CsCdAuS2 in Cmme, no. 67 by B3LYP => calculated bandgap energy 3.2 eV [expt.: CsCdAuS2 (orthorhombic): band gap 3.06 eV]
hexagonal YInO3 in P63cm, no. 185, at the r2SCAN+D4 geometry by DFT-r2SCAN (remark: of the electrons alone, at long wavelengths) => refractive index n 2.01, linear birefringence 0.0274
rocksalt BaS in Fm-3m, no. 225, geometry from r2SCAN plus rVV10 nonlocal correlation by HSE06 with spin-orbit coupling => calculated Eg^dir 3.16 eV [expt.: smallest direct gap 3.94 eV (NaCl structure, 2 K, at X)]
rocksalt ThC in Fm-3m, no. 225 by vdW-DF2 => formation energy from the elements -0.4 eV atom⁻¹ [expt.: formation enthalpy -125.6 kJ/mol (298 K)]
spinel ZnGa2O4 in Fd-3m, no. 227 by HSEsol => static relative permittivity 10 [expt.: static permittivity 9.8 (spinel, at 9 GHz, depends on ceramic density)]
AuI in P42/ncm by B3LYP (remark: it relaxed far from the starting structure) => a 5.532 Å, c lattice constant 21.213 Å [expt.: a = 4.36 Å (AuI type, tetragonal)]
HoIr2 in Fd-3m by optB86b-vdW => volume per atom 18 Å³ per atom [expt.: volume 17.60 Å³/atom (diffraction)]
LiClO4 in Pnma by SCAN => formation energy from the elements -0.7 eV atom⁻¹ [expt.: formation enthalpy -380.7 kJ/mol (298 K)]
NZP-type RbTi2(PO4)3 by vdW-DF2 => a 8.482 Å, c lattice constant 24.060 Å [expt.: a = 8.29, c = 23.53 Å (295 K, diffraction)]
demicheleite-(Cl) (BiSCl) by vdW-DF-cx => a 7.756 Å, lattice parameter b 3.970 Å, c lattice constant 9.829 Å [expt.: a = 7.75, b = 3.994, c = 9.976 Å (powder X-ray diffraction, on the paper's own axes)]
cubic EuF2 by BEEF-vdW => Eu spin magnetic moment ms 6.81 Bohr magnetons
monoclinic Ba2TiO4 by vdW-DF3-opt2 => a 6.120 Å, lattice parameter b 7.657 Å, c lattice constant 11.813 Å, crystallographic angle β 117.43 degrees
rutile GeO2 by DFT-HSE06 => a 4.408 Å, c lattice constant 2.862 Å [expt.: a = 4.395, c = 2.852 Å (argutite (tetragonal))]
cubic CaTiO3 in Pm-3m by SCAN => a 3.845 Å [expt.: a = 3.897 Å (cubic perovskite)]
Ba4Cu3Ge20 in Pm-3n by revTPSS => volume per atom 22 Å³ per atom [expt.: volume 22.53 Å³/atom (diffraction)]
Bi2CdS4 in C2/m, no. 12 by HSE06+D3 => a 12.874 Å, lattice parameter b 3.929 Å, c lattice constant 14.407 Å, crystallographic angle β 116.39 degrees [expt.: a = 13.12, b = 3.986, c = 14.623 Å (single crystal, 296.2 K, single-crystal X-ray diffraction, on the paper's own axes)]